Computed values

| Crystal | Space group | Case | experimental value | Functional | Calculated VBM–CBM gap [eV] |
|---|---|---|---|---|---|
| BiMnO3 | C2/c | - | band gap 0.9 eV (monoclinic distorted perovskite, powder, soft X-ray emission and absorption) | revPBE | 0.0 |
| matlockite-type BiOI | - | structure from r2SCAN with the rVV10 vdW correction | band gap 1.76 eV (indirect) | an optimally tuned hybrid with spin-orbit coupling | 2.3 |